With PBEsol, we obtain for CrPt₄NiP (P4/mmm) a density of 15.50 g/cm³, a mean distance to the nearest neighbour of 2.496 Å, a lattice constant a of 3.864 Å, a lattice constant c of 6.615 Å and a mean distance from the Ni site to its 12 nearest neighbours of 2.688 Å. With r2SCAN+D3(BJ), we obtain for CN₆O (Pnma) (external pressure of 1 GPa) a longest distance from O to its first shell of neighbours of 1.217 Å and a change in volume of -5.868 %. With LAK, we obtain for Cu₂CdSiO₂Te₂ (C2) a calculated smallest direct gap of 1.098 eV. With HSE06+BSE, we obtain for ScGa₂AlN₄ (Pmm2) a reflectance at 589 nm of 18.22 % and a refractive index at 589 nm of 2.490. With HSE06, we obtain for hcp Al (P6₃/mmc) a density of states within about 0.2 eV of the Fermi level of 0.364 states/eV per atom and a mean Fermi velocity of 16.93 10⁵ m/s. Calculations on Cr₆SnSi (P3̄) with SCAN+rVV10 (remark: doubtful: it includes the strain energy of another functional's geometry) yield a formation energy of 0.15 eV per atom. Calculations on Sr₂AuAsO₆ (C2/m) (+0.75% (010) biaxial strain) with r2SCAN (remark: doubtful) yield an electron effective mass of 3.54 electron masses. Calculations on Nb₇Ti (I4/mmm) with r2SCAN yield a density of states within about 0.2 eV of the Fermi level of 1.562 states/eV per atom, a shear modulus (Hill average) of 21.32 GPa, a Young's modulus (Hill average) of 61.32 GPa, an elastic constant C11 of 199.0 GPa, an elastic constant C12 of 166.6 GPa and an elastic constant C13 of 131.4 GPa. Calculations on Ca₂YRuO₆ (C2/m) with PBEsol (remark: not the ground state) yield a formation energy of -2.54 eV per atom. Calculations on VW₃O₈ (Immm) with PBEsol yield a density of states within about 0.4 eV of the Fermi level of 0.391 states/eV per atom, a spin polarisation near the Fermi level of 2.15 % and a largest spin moment on one atom of 0.851 μB. In the lab, unstrained LiGaSe2 (I-42d) shows a band gap of 3.4 eV (powder, optical band gap). Calculations on LiGaSe2 (I-42d) (on the lattice of LiAlSe2) with WC yield a calculated band gap of 2.11 eV. Calculations on BaCrS₂ (P4/nmm) with LDA yield a volume of 22.2 Å³ per atom. Calculations on VHf₂Se₆ (P3̄1m) with r2SCAN yield a density of states within about 0.2 eV of the Fermi level of 0.349 states/eV per atom, a spin polarisation near the Fermi level of 67.45 % and a largest spin moment on one atom of 1.499 μB. With r2SCAN, we obtain for Zr₃W₃C₅ (Cm) (+2% (001) biaxial strain) a calculated band gap of 0.00 eV. Calculations on La2HfSn2 (Immm) with r2SCAN+D3(BJ)-ATM yield a formation energy of -0.63 eV per atom. Calculations on Ru3Cu2 (R-3m) with HSE06 yield a formation energy of 0.29 eV per atom. Calculations on AgInSeTe (R3m) with WC yield a calculated band gap of 0.00 eV. Calculations on Bi₂SbGaS₆ (R3m) (external pressure of 6 GPa) with r2SCAN+D3(BJ) (remark: doubtful: the gap is so narrow that the bands may be inverted) yield an electron effective mass of 0.23 electron masses. With HSE06, we obtain for CaI₂ (Pnma) a calculated smallest direct gap of 4.810 eV and a hole mass (harmonic mean over directions) of 1.464 m_e. With SOGGA, we obtain for CrPt2 (Immm) (remark: not the ground state; doubtful) a volume of 13.6 Å³ per atom. With PBEsol+DMFT, we obtain for HfZr₂TiO₈ (C222) (-1.5% (010) biaxial strain) a largest lasting moment of a d shell in the paramagnet of 0.000 μB and a largest instantaneous moment of a d shell of 1.156 μB. With HSE06, we obtain for CeAu6Si2 (P4/mmm) (remark: doubtful: the run may have ended in a false, metastable or unconverged electronic or spin state) a formation energy of -0.37 eV per atom. Calculations on Ni8Li3ZnGe4 (I4/mmm) with PBEsol yield a density of states within about 0.4 eV of the Fermi level of 0.504 states/eV per atom, an elastic constant C11 of 142.8 GPa, an elastic constant C12 of 146.4 GPa, an elastic constant C13 of 90.60 GPa, an elastic constant C33 of 130.1 GPa and an elastic constant C44 of 76.77 GPa. With PBEsol, we obtain for NpAsTe (P4/nmm) (+1% uniaxial deformation along [001]) a density of states within about 0.2 eV of the Fermi level of 2.598 states/eV per atom, a spin polarisation near the Fermi level of 92.51 %, a largest spin moment on one atom of 3.412 μB, an energy relative to the unstrained cell of 0.384 meV/atom and a uniaxial stress, positive in tension of 0.689 GPa.